Simulation summary

PET-MAD-S 1.6 (machine-learned potential) gives zinc-blende ZnS in F-43m ((110) biaxial strain, ε = -2%) a cell volume per atom of 19.1 A^3/atom. Experimentally, unstrained ZnS (F-43m) has a volume of 20.51 Å³/atom (diffraction). TM predicts that NiAs-type MgTe has a cell volume per atom of 25.6 A^3/atom. Experiment gives MgTe (P63mc) a volume of 32.42 Å³/atom (diffraction). r2SCAN-L predicts that MoSi2 in Cmcm has a cell volume per atom of 13.7 A^3/atom. Experiment gives MoSi2 (I4/mmm) a volume of 13.42 Å³/atom (diffraction). LDA (VWN) predicts that AgMgCl3 in R-3 (remark: doubtful) has a hole conductivity effective mass (directional harmonic mean) of 2.023 m₀. r2SCAN+SOC predicts that CdPdYGe2 in I-4m2 has a density of electronic states g(E) within roughly 0.2 eV on either side of the Fermi level of 0.213 states/eV per atom. HSE06 predicts that Ti5Cd in P-6m2 (under an applied pressure of 10 GPa) has a theoretical band-gap energy of 0.00 eV. HSE06 predicts that ordered In0.25Ga0.25Al0.5P in P-42m (uniaxially strained by +1.6% along [001]) has a theoretical lowest direct bandgap of 2.275 eV, a total energy per atom referenced to zero strain of 2.186 meV per atom and a uniaxial stress (tension positive) of 1.418 GPa. r2SCAN predicts that SnHgAu2S3Te in Cm has a density of electronic states g(E) within roughly 0.2 eV on either side of the Fermi level of 0.060 states/eV per atom. HISS gives As2OSeS in P1 (remark: doubtful: it includes the strain energy of another functional's geometry) a formation energy referenced to the P1 phases of As2OS2 and As2OSe2 of 14.51 meV per atom. PBEsol gives Al2Ga4BSb7 in R3m (remark: without LO-TO splitting) a highest phonon wavenumber at q = 0 (without LO–TO splitting) of 541 cm⁻¹. MACE-MPA-0 (machine-learned potential) predicts that GaCo5 in Cmmm has a K0 of 177 GPa. r2SCAN gives Ir6RuTi in P4/mmm an a-axis length of 5.431 Å, a c-axis lattice parameter of 3.848 Å, a mass per unit volume of 19.06 g/cm^3 and an average nearest-neighbor distance of 2.693 Å. SevenNet-0 (machine-learned potential) predicts that Cu4RuNb in F-43m has a cell volume per atom of 13.0 A^3/atom. HSE06 gives ScHfN in P-6m2 a heat of formation of -1.28 eV/atom. PBEsol gives ordered Sn0.5Ge0.5 in P-6m2 a cell volume per atom of 28.6 A^3/atom. PET-OMat-S (machine-learned potential) predicts that In2La in Fd-3m has a heat of formation of -0.52 eV/atom.